First-principles data

- monoclinic MgGeP2O8 [C2/m]: LDA m_e* 0.59 m₀
- orthorhombic Ta2NbVS8 [Pmm2]: r²SCAN+D3(BJ) D(E) averaged from about 0.4 eV below to about 0.4 eV above E_F 0.299 states/eV per atom, spin polarization near the Fermi level -32.95 %, maximum local spin moment 1.340 μB
- tetragonal In2BP3 [I-4m2]: PET-MAD-S 1.6 (machine-learned potential) (remark: without LO-TO splitting) maximum zone-center phonon frequency (no LO-TO splitting) 619 cm-1
- Sr3CaGe4 [Cm]: PBEsol K_0 44 GPa
- rhombohedral MgZn2S3 [R3m]: DD-PBE0 theoretical band gap 3.8 eV
- rhombohedral WAl5 [R32]: r²SCAN lowest zone-centre optic mode frequency (negative when imaginary) 160.4 cm-1
- Ge3HfO8 [Cmmm]: PBEsol lowest zone-centre optic mode frequency (negative when imaginary) 74.12 cm-1, Tr(κ_L)/3 at room temperature 13.07 W m-1 K-1, average lattice thermal conductivity of the isotopically pure crystal at room temperature 13.27 W m-1 K-1
- orthorhombic RbAgH2I4 [I222]: HSE06 theoretical direct gap E_g,dir 4.007 eV
- VSnTaS6 [P3m1]: rVV10 D(E) averaged from about 0.2 eV below to about 0.2 eV above E_F 0.408 states/eV per atom, spin polarization near the Fermi level 48.54 %, maximum local spin moment 1.146 μB
- monoclinic CaCdAl8O14 [C2]: HSE06 V/N 12 Å³/atom
- wurtzite zinc telluride, shear strain of +2.25% between the [1-100] and [11-20] directions: HSE06 theoretical band gap 2.1 eV [observed: ZnTe (P63mc): band gap = 2.3 eV (nanostructure, micro-photoluminescence of single nanowires at room temperature)]
- rhombohedral InGa3O6 [R-3]: PET-MAD-S 1.6 (machine-learned potential) Tr(κ_L)/3 at room temperature 5.593 W m-1 K-1, lattice thermal conductivity perpendicular to the c axis at room temperature 5.782 W m-1 K-1, κ_L,c(300 K) 5.216 W m-1 K-1, average lattice thermal conductivity of the isotopically pure crystal at room temperature 5.606 W m-1 K-1